At the r2SCAN+rVV10 level, LuAgSe2 (I41md) shows a heat of formation of -1.3 eV atom⁻¹. At the DFT-r2SCAN level, Co4NiPt (P-6) shows an atomic volume of 12 Å³ per atom. At the r2SCAN+U level, NaMoO2 (R-3m, rhombohedral) shows a largest atom-resolved magnetic moment of 1.76 Bohr magnetons, a μ_0M_s of 0.00 T and a ferromagnetic stabilization energy relative to the lowest competing magnetic order of -121 meV per magnetic atom. At the DFT-r2SCAN level, Cs2PdF5 (P4/mmm, tetragonal) shows a heat of formation of -2.4 eV atom⁻¹. At the r2SCAN+U level, monoclinic iron phosphate shows a G of 31 GPa and an elastic modulus (E) of 79 GPa. According to DFT-r2SCAN, Hf3InN (Cmcm) has a ρ of 12.49 g/cm³, an energy relative to competing phases of -33 meV atom⁻¹ and a density of states at the Fermi level of 0.41 per eV per atom. According to DFT-r2SCAN, 6H-perovskite Ba3YRu2O9 has a compression modulus of 130 GPa. At the DFT-r2SCAN level, Ir3As2P4 (P21/c) shows a ρ of 9.77 g/cm³ and a cohesive energy per atom of 5.26 eV atom⁻¹. According to r2SCAN+rVV10, MnAlSb2O6 (P1, triclinic) has an atomic volume of 14 Å³ per atom. According to r2SCAN+U, LiFe2F6 (P3, trigonal) has a largest atom-resolved magnetic moment of 4.08 Bohr magnetons, a μ_0M_s of 0.64 T and a ferromagnetic stabilization energy relative to the lowest competing magnetic order of -18 meV per magnetic atom. According to DFT-PBE, lutetium oxychloride (P4/nmm, tetragonal) has a ρ of 6.37 g/cm³, an energy relative to competing phases of 82 meV atom⁻¹ and a cohesive energy per atom of 5.88 eV atom⁻¹. According to DFT-r2SCAN, Cu2PdO3 (Ama2, orthorhombic) has a largest atom-resolved magnetic moment of 0.59 Bohr magnetons, a μ_0M_s of 0.00 T and a ferromagnetic stabilization energy relative to the lowest competing magnetic order of -37 meV per magnetic atom. In the lab, LuPb2 (I4/mmm) shows a volume of 30.03 Å³/atom (diffraction). According to DFT-r2SCAN, LuPb2 (Cmcm, orthorhombic) (no spin) has an atomic volume of 27 Å³ per atom. At the DFT-PBE level, CrOsB8 (P21212, orthorhombic) shows a ρ of 6.92 g/cm³, an energy relative to competing phases of 96 meV atom⁻¹, a cohesive energy per atom of 6.38 eV atom⁻¹ and a density of states at the Fermi level of 0.37 per eV per atom. According to r2SCAN+U, Fe4SiO5(PO4)F (Pmn21, orthorhombic) has a net magnetization of 0.0 Bohr magnetons per atom. According to DFT-r2SCAN, Ba4CoRe2O12 (R-3m, rhombohedral) has an atomic volume of 14 Å³ per atom.